First-principles data

| crystal | space group | system | method | theoretical E_gap [eV] | lab value |
|---|---|---|---|---|---|
| (1 0 0)-oriented SrSn2Te3 surface | Immm | film thickness 9.1 Å | hybrid DFT (HSE06) | 1.38 | - |
| TiTe2 | R-3m | two-dimensional structure, 1-layer | rVV10 | 0.00 | bulk TiTe2 (P-3m1): band gap 0 eV (metallic, no gap) |
| Sc2InN3 | P4/nmm | - | GW (G0W0 from r2SCAN) | 1.33 | - |
| LiLaNiSn | F-43m | - | hybrid DFT (HSE06) | 0.64 | - |
| CaPbSn2TeS3 | C2/m | - | DFT (r2SCAN) | 0.00 | - |
| (1 1 0)-oriented Cs2MnBr6 surface | Fm-3m | film thickness 11.2 Å | HISS | 1.43 | - |
| (11-20)-oriented Zr2TiNbN4 surface | P-6m2 | film thickness 4.6 Å | BEEF-vdW | 0.00 | - |
| Sc4AlInSi4 | P4/m | - | DFT (LDA) | 0.00 | - |